Simulation summary

compound & space group & case & expt. & functional & remark & result \\
\hline
WTi$_{2}$IrO$_{8}$ & Cmm2, no. 35 & - & - & BLYP & - & DOS within ~0.4 eV of E$_{F}$ 0.262 states/eV per atom \\
Ba$_{8}$Pt$_{3}$Pd$_{2}$ & C2/m, no. 12 & (1 1 0) facet, 15.3 Å thick film & - & r2SCAN meta-GGA & doubtful: the differences between the cells may be largely numerical noise or rounding & work function Φ 2.2 eV \\
Zn$_{2}$BiSbO$_{6}$ & R$\bar{3}$, no. 148 & N$_{\mathrm{O}}$ center, 1-in-18 replacement & - & HSE06 hybrid DFT & doubtful: the run may have ended in a false, metastable or unconverged electronic or spin state & calculated largest energy gap near the Fermi level 2.419 eV; calculated energy gap between occupied and unoccupied states 0.000 eV; total magnetic moment per cell 0.000 Bohr magnetons; largest local spin magnetic moment μ$_{spin}$ 0.000 Bohr magnetons \\
BaPd$_{2}$GeAs & I4/mmm, no. 139 & - & - & r2SCAN+rVV10 & doubtful & DOS within ~0.2 eV of E$_{F}$ 0.350 states/eV per atom \\
Li$_{3}$ScB$_{2}$O$_{6}$ & P2$_{1}$/c, no. 14 & Si$_{\mathrm{B}}$ center, 1-in-8 replacement & - & GAM & - & total magnetic moment per cell 0.999 Bohr magnetons; largest local spin magnetic moment μ$_{spin}$ 0.291 Bohr magnetons \\
Pb$_{6}$Se$_{5}$Te & Pmmm, no. 47 & Te$_{\mathrm{Se}}$ (q = 0) center (site 3 of 3), 24-atom cell, μ$_{i}$ = μ$_{i}$(pure element) & - & DFT-LDA & doubtful: it includes the strain energy of another functional's geometry & E$_{form}$ 0.3 eV \\
Ru4Co5 & I4/mmm & - & - & r2SCAN meta-GGA & - & magnetic moment per atom 1.4 μ_B/atom \\
RbAg3Te2 & C2/m & - & - & r2SCAN meta-GGA & - & calculated electronic band gap 0.6 eV \\
Sr3V2O8 & C2 & (100) surface, 13.1 Å film & bulk Sr3V2O8 (R-3m): band gap 3.45 eV (powder, 295 K, UV-visible diffuse reflectance) & r2SCAN meta-GGA & - & calculated smallest valence-to-conduction band gap at the same k-point 3.477 eV \\
Zr$_{2}$TiO$_{6}$ & P4$_{2}$/mnm, no. 136 & (1 0 0) facet, 9.5 Å thick film & - & rigid-ion Morse (force field) & - & surface energy γ 2.3 J/m^2 \\
Sc3Ga & P63/mmc & - & - & r2SCAN meta-GGA & - & formation energy from the elements -0.4 eV/atom \\
6H-Ba$_{4}$Ta$_{2}$O$_{9}$ & P6$_{3}$/m, no. 176 & - & - & HSE06 hybrid DFT & - & formation energy from the elements -3.1 eV/atom \\
ScRh3 & Pm-3m & - & - & r2SCAN+SOC & - & DOS within ~0.2 eV of E$_{F}$ 0.825 states/eV per atom; ⟨v$_{F}$⟩ 4.238 10⁵ m/s \\
chalcopyrite CuBS$_{2}$ & - & Pd$_{\mathrm{Cu}}$ center, 1-in-8 replacement & CuBS2 (I-42d): optical gap 3.61 eV (at an unstated temperature, by diffuse reflectance, on a powder) & DFT (PBEsol) & doubtful: the moment doesn't fit the electron count, so bands are partly filled on this k-mesh & calculated largest energy gap near the Fermi level 1.226 eV; calculated energy gap between occupied and unoccupied states 0.000 eV \\
Pd9AgSn2 & P4/mmm & - & - & r2SCAN meta-GGA & - & DOS within ~0.4 eV of E$_{F}$ 0.713 states/eV per atom \\
AuInSn & P4$_{2}$/mmc, no. 131 & - & - & HSE06 hybrid DFT & - & DOS within ~0.4 eV of E$_{F}$ 0.292 states/eV per atom; Hill shear modulus 18.19 GPa; Young's modulus E in the Hill approximation 50.19 GPa; elastic stiffness coefficient c$_{11}$ 92.37 GPa; elastic stiffness coefficient c$_{12}$ 63.39 GPa; elastic stiffness coefficient c$_{13}$ 54.82 GPa \\
BaPt & P6$_{3}$/mmc, no. 194 & (11$\bar{2}$0) facet, 12.5 Å thick film & - & r2SCAN meta-GGA & - & nearest-neighbor distance averaged over all atoms 2.920 Å; film thickness (nucleus to nucleus) 10.28 Å; minimum nearest-neighbour distance 2.731 Å \\
Mn & P6$_{3}$/mmc, no. 194 & (0001) facet, 9.9 Å thick film & - & DFT (PBEsol) & - & surface energy γ 3.1 J/m^2 \\
AsP & P2$_{1}$/m, no. 11 & nanosheet, 4 ML & - & vdW-DF2 & - & CBM depth below vacuum 4.5 eV \\
MgV$_{2}$O$_{4}$ & R3m, no. 160 & Au$_{\mathrm{Mg}}$ center (4-fold site), 1-in-4 replacement & - & HSE06 hybrid DFT & - & DOS within ~0.4 eV of E$_{F}$ 0.062 states/eV per atom; near-E$_{F}$ spin polarization 100 %; total magnetic moment per cell 15 Bohr magnetons; largest local spin magnetic moment μ$_{spin}$ 1.680 Bohr magnetons \\
Ca$_{2}$SiO$_{4}$ & C2/c, no. 15 & (0 1 0) facet, 11.0 Å thick film & - & DFT-LDA & doubtful: it includes the strain energy of another functional's geometry & surface energy γ 0.9 J/m^2 \\
ZnSnO$_{3}$ & R$\bar{3}$c, no. 167 & - & - & r2SCAN meta-GGA & - & formation energy from the elements -1.8 eV/atom \\
Ti4Nb3C3N4 & I4mm & - & - & r2SCAN meta-GGA & - & formation energy from the elements -1.4 eV/atom \\
YAu$_{2}$In & - & (11$\bar{2}$0) surface slab, around 9 Å in thickness, indices relative to the ordered structure's axes & - & HSE06 hybrid DFT & - & calculated electronic band gap 0.0 eV \\
CrFePd$_{2}$Pt$_{4}$ & P4/mmm, no. 123 & - & - & PBEsol+DMFT & - & calculated electronic band gap 0.0 eV \\
La$_{2}$Rh$_{2}$In & P4/mbm, no. 127 & (1 0 0) facet, 3.8 Å thick film & - & HSE06 hybrid DFT & - & DOS within ~0.2 eV of E$_{F}$ 0.598 states/eV per atom \\
Ba2AuTe2F2 & P-4m2 & Br substituting for Te, 1 in 8 & - & HSE06 hybrid DFT & doubtful: it includes the strain energy of another functional's geometry & substitution energy E$_{sub}$ -1.9 eV \\
Na$_{3}$GaI$_{4}$ & I4/mmm, no. 139 & (1 0 0) facet, 16.0 Å thick film & - & r2SCAN meta-GGA & - & surface energy γ 0.1 J/m^2 \\
Zn$_{4}$SnPbGe$_{2}$As$_{8}$ & C2, no. 5 & - & - & HSE06 hybrid DFT & - & calculated electronic band gap 0.6 eV \\
Pd$_{5}$Al$_{2}$ & C2/c, no. 15 & (0 0 1) facet, 10.7 Å thick film & - & r2SCAN meta-GGA & - & surface energy γ 1.7 J/m^2 \\
La$_{3}$Y$_{2}$Se$_{6}$ & C2/m, no. 12 & Te$_{\mathrm{Se}}$ center (next to 3 Y), 1-in-18 replacement & - & rVV10 & doubtful: it relaxed to a cell whose proportions differ from the given one's by over 8% & substitution energy E$_{sub}$ 0.8 eV \\
Ca$_{5}$NbN$_{4}$F$_{2}$ & Amm2, no. 38 & Vac$_{\mathrm{Ca}}$ (q = 0) center (4-fold site), supercell of 36 atoms & - & r2SCAN meta-GGA & - & average nearest-neighbor outward relaxation at the defect site 0.277 Å; max. displacement of host atoms 0.527 Å \\